Computed values

Q: What does PET-MAD-S 1.6 (machine-learned potential) give for Mg2Zn5O7 [R3m] (remark: without LO-TO splitting)?
A: The highest Γ-point phonon frequency is 651 cm^-1.

Task: estimate the SG4 result for tetragonal La3O4I [P4/mmm] (lattice parameters set to La3O4At values) (remark: without LO-TO splitting).
Answer: highest Γ-point phonon frequency 503 cm^-1

Q: What does PET-OMAD-S (machine-learned potential) give for tetragonal PtRu [P4/nmm] (remark: without LO-TO splitting)?
A: The highest Γ-point phonon frequency is 243 cm^-1.

Q: What does SevenNet-0 (machine-learned potential) give for tetragonal AuPd3 [I4/mmm] (at 2 GPa) (remark: without LO-TO splitting)?
A: The highest Γ-point phonon frequency is 164 cm^-1.

In experiments on BaO (Fm-3m) at ambient pressure, the highest zone-centre phonon is 146 cm⁻¹ (infrared TO mode).
Q: What does PBEsol give for hexagonal BaO [P6_3/mmc] (at 2 GPa) (remark: without LO-TO splitting)?
A: The highest Γ-point phonon frequency is 279 cm^-1.

Q: What does r2SCAN give for trigonal ZnHg2Se3 [P3m1] (at 4 GPa) (remark: without LO-TO splitting)?
A: The highest Γ-point phonon frequency is 234 cm^-1.

Task: estimate the PET-OMat-S (machine-learned potential) result for tetragonal Al3Rh2Nb [P4/mmm] ((001) biaxial strain, ε = -2%) (remark: without LO-TO splitting).
Answer: highest Γ-point phonon frequency 376 cm^-1

Task: estimate the LDA result for tetragonal ordered In0.5Al0.5P [I-42d] ((001) biaxial strain, ε = -3%) (remark: without LO-TO splitting).
Answer: highest Γ-point phonon frequency 467 cm^-1

Task: estimate the PBEsol result for tetragonal ordered Sc0.2In0.8N [I-4m2] (remark: without LO-TO splitting).
Answer: highest Γ-point phonon frequency 610 cm^-1

Task: estimate the PBEsol result for tetragonal NiPtFe [I4mm] ((110) biaxial strain, ε = +1.6%) (remark: without LO-TO splitting).
Answer: highest Γ-point phonon frequency 277 cm^-1

Q: What does PET-OMAD-S (machine-learned potential) give for tetragonal Pd2SrSiP [I4mm] (lattice parameters set to SrPd2GeP values) (remark: without LO-TO splitting)?
A: The highest Γ-point phonon frequency is 316 cm^-1.

Task: estimate the r2SCAN result for HgZnSe2 [R3m] (remark: without LO-TO splitting).
Answer: highest Γ-point phonon frequency 223 cm^-1